First-principles data

[DFT (PBE)] Cs2NaInCl6 (Fm-3m): calculated direct band gap = 2.966 eV [experiment: optical gap = 4.9 eV (powder, UV-vis absorption)]
[PBE0@PBE] Ge4SSe2Te (Pm), -1% biaxial strain in the (001) plane: calculated direct band gap = 1.712 eV
[GW (G0W0 from PBE)] FePI (Pmn21), +2% uniaxial strain along [010], other dimensions held: calculated direct band gap = 0.748 eV
[GW (G0W0 from PBE)] 1T-HfS2, -3% biaxial strain in the (0001) plane: calculated direct band gap = 2.469 eV
[HSE06@PBE] Tl6BiSbO6 (Cm): calculated direct band gap = 2.264 eV
[SCAN] K2TaVO6 (P4/mmm), at 4 GPa: calculated direct band gap = 0.945 eV
[DFT (PBEsol)] KLiO8Cl2 (R-3m), at 5 GPa: calculated direct band gap = 5.933 eV
[GW (G0W0 from LDA)] α-CsCl (Pm-3m): calculated direct band gap = 7.839 eV [experiment: band gap = 8.1 eV]
[PBE0] fluorite ZrO2: calculated direct band gap = 6.141 eV [experiment: ZrO2 (monoclinic, P21/c): smallest direct gap = 5.3 eV (electron energy loss spectroscopy)]
[HSE06+D3(BJ)] GaS, sheet: calculated direct band gap = 3.449 eV
[B3LYP] LaPbAlTiO6 (F-43m): calculated direct band gap = 4.441 eV
[SCAN] InAl4P5 (R3m), -3% uniaxial strain along [0001], other dimensions held: calculated direct band gap = 2.404 eV